Simulation summary

Q: What does PBEsol give for Cu3Au-type Ag3Au?
A: The mean density of states in a window of roughly ±0.2 eV centred on EF is 0.307 states/eV per atom.

Q: What does PBE give for orthorhombic Sr6SiGeO2 (No. 51) (+1.6% isotropic strain within the (001) plane)?
A: The maximum first-shell bond length around germanium is 3.337 Å and the (001) out-of-plane strain is -0.857 %.

Task: estimate the PBE result for trigonal SnHf3C2Ge2 (No. 156).
Answer: mean density of states in a window of roughly ±0.2 eV centred on EF 0.448 states/eV per atom

Task: estimate the LDA result for WSSe (P-3m1).
Answer: bulk modulus K 68 GPa

Task: estimate the PBEsol result for double perovskite Ba2FeWO6 (No. 225).
Answer: net spin moment 0.4 μB per atom

Task: estimate the PBE result for monoclinic Hf2ZrTiO8 (No. 8) (+3% strain along the [001] axis, no transverse cell relaxation).
Answer: directional harmonic mean hole mass ⟨1/mh*⟩⁻¹ 3.016 m_e

Task: estimate the PBEsol result for GaSbSeTe2 (Imm2) (+1% uniaxial strain along [001]).
Answer: ΔE vs. the undeformed cell 0.431 meV atom⁻¹ and axial stress under uniaxial loading (tensile positive) 0.613 GPa

Experiment gives LaScO3 (Pnma) a refractive index of 2.11 (film, ellipsometry at 400 nm).
Task: estimate the PBE result for trigonal LaScO3 (No. 156).
Answer: frequency of the lowest Γ-point optical mode (negative values denote imaginary frequencies) 124.5 1/cm, average high-frequency dielectric constant 4.952, directionally averaged long-wavelength refractive index 2.225 and birefringence (ne − no) -0.053